First-principles data

Pb$_{5}$SnTe$_{6}$ (space group P$\bar{3}$m1) by r²SCAN+rVV10 -> theoretical E$_{gap}$ 0.8 eV
Hf2NSe (space group R3m) by MACE-MPA-0 (machine-learned potential) -> arithmetic mean of the Voigt and Reuss shear moduli 86.52 GPa, E$_{VRH}$ 221.6 GPa, C$_{11}$ 270.0 GPa, C$_{12}$ 103.8 GPa, C$_{13}$ 114.3 GPa, C$_{33}$ 315.2 GPa
ordered Mg$_{0.25}$Zn$_{0.75}$O (space group P$\bar{4}$3m), at 2 GPa by TASK -> theoretical minimum vertical band gap 2.822 eV; vs observed: Mg0.25Zn0.75O (alloy, wurtzite, P63mc): band gap 3.8 eV (film, 300 K, optical absorption)
ZnCrF6 (space group R-3), -1.2% uniaxial strain along [0001] by PBEsol -> largest atomic spin magnetic moment 1.711 Bohr magnetons, E$_{strained}$ − E$_{unstrained}$ 0.357 meV per atom, longitudinal stress in uniaxial tension (+) or compression (−) -0.767 GPa